Calculated properties

Q: What does DFT-PBEsol give for V3HfO8 [P-4m2, no. 115]?
A: The atomic volume is 10 Å^3/atom.

Task: estimate the DFT-r2SCAN result for rock-salt lithium chloride [Fm-3m, no. 225] (+3% biaxial strain in the (110) plane).
Answer: atomic volume 17 Å^3/atom
Experiment gives unstrained LiCl (Fm-3m) a volume of 17.00 Å³/atom (diffraction).